DFT results

r²SCAN predicts that trilithium phosphate (I-42m, No. 121) has a formation energy of -2.6 eV per atom. When Li3PO4 (Pmn21) is measured, the formation enthalpy is -2096 kJ/mol (powder, 298.15 K, evaluated thermochemical data).
HSE gives SVAP (P6_3/m, No. 176) a volume of 15 Å³ per atom.
r²SCAN gives the (112) surface of MnFe2Pd (Immm) a surface energy of 1.9 J/m².
r²SCAN+rVV10 gives Mg2Cr2S5 (P2/m, No. 10) a formation energy of -1.3 eV per atom.
r²SCAN predicts that Be2ZrTiO6 (R-3, No. 148) has a formation energy of -3.2 eV per atom.
r²SCAN predicts that Y2ZnRuO6 (P2_12_12_1, No. 19) (remark: the magnetic order is undecided) has a net magnetic moment of 0.2 μB per atom.
r²SCAN+U predicts that Ru2VO6 (P2_1, No. 4) has a formation energy of -1.7 eV per atom.
r²SCAN+U+rVV10 gives MnRuO3(SO4) (P-1, No. 2) a formation energy of -1.4 eV per atom.